Computed values

Within SevenNet-0 (machine-learned potential), the tantalum titanium carbide Ta2TiC3 in P-3m1 is found to have a V/N of 10.9 Å³ per atom.
Within PBEsol, 3R-CaSi2 in R-3m (at 4 GPa) is found to have a V/N of 20.7 Å³ per atom. Measurements on CaSi2 (P-3m1) at ambient pressure find a volume of 22.25 Å³/atom (diffraction).
hcp Ag in P63/mmc was studied in r²SCAN, where its V/N equals 17.3 Å³ per atom. As measured, it has a volume of 17.81 Å³/atom (diffraction).
rock-salt columbium carbide (P = 7.5 GPa) was studied in PBEsol, where its V/N equals 10.8 Å³ per atom. Experiment gives NbC (Fm-3m) at ambient pressure a volume of 11.16 Å³/atom (diffraction).
the gallium aluminum nitride Ga2AlN3 in Imm2 was studied in PET-OMat-S (machine-learned potential), where its V/N equals 11.4 Å³ per atom.
LuAuGe in P63mc (at 8 GPa) was studied in PBEsol, where its V/N equals 18.2 Å³ per atom. In experiments on LuAuGe (P63mc) at ambient pressure, the volume is 19.68 Å³/atom (diffraction).
Within PBEsol, B2AsBi in P-4m2 is found to have a V/N of 16.6 Å³ per atom.
Within LDA, 1T-stannic sulfide (P = 3 GPa) is found to have a V/N of 20.4 Å³ per atom.